{"compound": "CuIrSnS₄", "space_group": "Imma, #74", "method": "DFT (PBEsol)", "V/N [Å³/atom]": 18.4}
{"compound": "Y₂ScInN₄", "space_group": "Pmmm, #47", "system": "P = 10 GPa", "method": "DFT (r2SCAN)", "V/N [Å³/atom]": 12.8}
{"compound": "LaIrH₆", "space_group": "R3̄m, #166", "system": "-1.2% isotropic strain within the (112̄0) plane", "method": "DFT (r2SCAN)", "V/N [Å³/atom]": 9.2}
{"compound": "CrSe₂", "space_group": "Pa3̄, #205", "method": "r2SCAN+rVV10", "V/N [Å³/atom]": 18.8}
{"compound": "CuSnBi", "space_group": "F4̄3m, #216", "system": "P = 4.5 GPa", "method": "DFT-LDA", "V/N [Å³/atom]": 22.0}
{"compound": "BaFe2PAs", "space_group": "I4mm", "method": "DFT (r2SCAN)", "V/N [Å³/atom]": 18.6}
{"compound": "HfZr₂NbN₄", "space_group": "P3m1, #156", "method": "DFT (r2SCAN)", "V/N [Å³/atom]": 11.6}
{"compound": "WAlO₄", "space_group": "C2/m, #12", "system": "-1% isotropic strain within the (010) plane", "method": "DFT (PBEsol)", "V/N [Å³/atom]": 9.8, "measured": "unstrained WAlO4 (C2/m): volume = 9.78 Å³/atom (diffraction)"}
{"compound": "WTlOBr4", "space_group": "C2/m", "system": "+0.8% biaxial strain in the (100) plane", "method": "r2SCAN+rVV10", "V/N [Å³/atom]": 26.1}
{"compound": "ZrFe₄Au", "space_group": "F4̄3m, #216", "system": "-1.5% isotropic strain within the (001) plane", "method": "HISS", "V/N [Å³/atom]": 14.7}
{"compound": "IrPtCuAl", "space_group": "Pmmm", "method": "DFT (PBEsol)", "V/N [Å³/atom]": 13.3}
{"compound": "BaSrZnGe", "space_group": "Amm2", "method": "DFT-LDA", "V/N [Å³/atom]": 29.7}
{"compound": "KSrCO3F", "space_group": "P-6m2", "system": "-3% biaxial strain in the (0001) plane", "method": "SevenNet-0 (machine-learned potential)", "V/N [Å³/atom]": 15.9, "measured": "unstrained KSrCO3F (P-6m2): volume = 16.07 Å³/atom (293 K, diffraction)"}
{"compound": "MgCdZnSe₃", "space_group": "Cm, #8", "method": "SevenNet-l3i5 (machine-learned potential)", "V/N [Å³/atom]": 26.8}
{"compound": "TiSnS₄", "space_group": "P3m1, #156", "system": "-3% isotropic strain within the (0001) plane", "method": "PET-OMat-S+D3(BJ) (machine-learned potential)", "V/N [Å³/atom]": 19.9}
{"compound": "Hg2Zn4S5Se", "space_group": "R3m", "system": "+2% biaxial strain in the (0001) plane", "method": "CAM-B3LYP", "V/N [Å³/atom]": 23.1}